Computed values

At the PET-OMat-S (machine-learned potential) level, delafossite PtCoO₂ (at p = 5 GPa) shows a cell volume per atom of 10 Å³/atom. In the lab, KYS2 (R-3m) shows a volume of 25.54 Å³/atom (293 K, diffraction). According to HISS, KYS2 in P-3m1 has a cell volume per atom of 26 Å³/atom. At the PBEsol level, V3Ru in Pm-3n shows a cell volume per atom of 13 Å³/atom. At the PBEsol level, Ti₄Fe in I4/m, #87 ((001) plane strained biaxially by -0.8%) shows a cell volume per atom of 15 Å³/atom. At the r²SCAN level, MnPd₂Pb in Fm-3m, #225 shows a cell volume per atom of 17 Å³/atom. At the PET-MAD-S 1.6+D3(BJ) (machine-learned potential) level, ordered Cs₂Si₀.₅Ge₀.₅S₃ in Cm, #8 (at p = 4 GPa) shows a cell volume per atom of 28 Å³/atom. At the HSE06 level, K₂PbBr₄ in C2/m, #12 shows a cell volume per atom of 37 Å³/atom. According to LDA, BaCaSn in Pnma has a cell volume per atom of 35 Å³/atom. At the PBEsol level, YMnFeAl₂C in Pmmm, #47 shows a cell volume per atom of 14 Å³/atom. In the lab, MnFe2Si (Fm-3m) shows a volume of 10.92 Å³/atom (diffraction). At the AM05 level, Heusler MnFe₂Si shows a cell volume per atom of 10 Å³/atom. At the r2SCAN+SOC level, NbW₂TiC₄ in Cmm2, #35 shows a cell volume per atom of 11 Å³/atom. According to r²SCAN, YGe₃ in Cmcm, #63 (under uniaxial strain of +1% in the [010] direction) has a cell volume per atom of 21 Å³/atom. According to Stillinger-Weber (force field), Hg2Cd2Se3Te in Pm has a cell volume per atom of 29 Å³/atom. At the r²SCAN level, chalcopyrite ZnSiN₂ (at p = 2.5 GPa) shows a cell volume per atom of 10 Å³/atom. At the SevenNet-0 (machine-learned potential) level, NaSc₂BiO₆ in R3, #146 (at p = 8 GPa) shows a cell volume per atom of 12 Å³/atom. According to PET-OMAD-S (machine-learned potential), MAX-phase V₂GaN has a cell volume per atom of 11 Å³/atom. According to r2SCAN+D3(BJ)+SOC, CdZn3Se2Te2 in P3m1 has a cell volume per atom of 27 Å³/atom. According to PET-OMAD-S (machine-learned potential), Mg₆ZnS₂Se₅ in R3m, #160 has a cell volume per atom of 25 Å³/atom. According to PBEsol, ordered AlP₀.₂₅As₀.₅Sb₀.₂₅ in P-42m, #111 has a cell volume per atom of 24 Å³/atom. At the HSE06 level, Ga₄Al₂NSb₅ in P3m1, #156 shows a cell volume per atom of 26 Å³/atom. According to optPBE-vdW, SrCuPtSn₂ in I-4m2, #119 has a cell volume per atom of 24 Å³/atom. At the LDA level, PtRhSi in F-43m, #216 shows a cell volume per atom of 14 Å³/atom. According to r²SCAN, AuBiW2O8 in I-4 has a cell volume per atom of 14 Å³/atom. In experiments on CdS (P63mc), the volume is 25.12 Å³/atom (diffraction). According to PBEsol, wurtzite CdS in P63mc has a cell volume per atom of 25 Å³/atom. At the HSE06 level, ordered Ti₀.₅Zr₀.₅C in R-3m, #166 shows a cell volume per atom of 11 Å³/atom. According to HSE06, Zr3Ti6CN2 in C2/m has a cell volume per atom of 15 Å³/atom. According to MACE-MPA-0 (machine-learned potential), Co10SiGe in C2/m has a cell volume per atom of 11 Å³/atom. At the LDA level, shandite-type Ni₃In₂Se₂ (at p = 16 GPa) shows a cell volume per atom of 14 Å³/atom. According to mBEEF, VTaNbIr in F-43m, #216 has a cell volume per atom of 15 Å³/atom. At the TM level, LaIrGeN in P4/nmm, #129 shows a cell volume per atom of 17 Å³/atom. According to PBEsol, B1 BaO has a cell volume per atom of 21 Å³/atom. At the PBEsol level, MgZr₃N in Pm-3m, #221 shows a cell volume per atom of 18 Å³/atom.